Task: estimate the HSE06 hybrid DFT result for MoNi [P21/m].
Answer: formation energy 0.1 eV per atom

Q: What does r2SCAN meta-GGA give for zinc-blende AlAs [F-43m] (uniaxial strain ε = +3% along [110])?
A: The volume is 23 Å³ per atom.
In the lab, unstrained AlAs (F-43m) shows a volume of 22.67 Å³/atom (diffraction).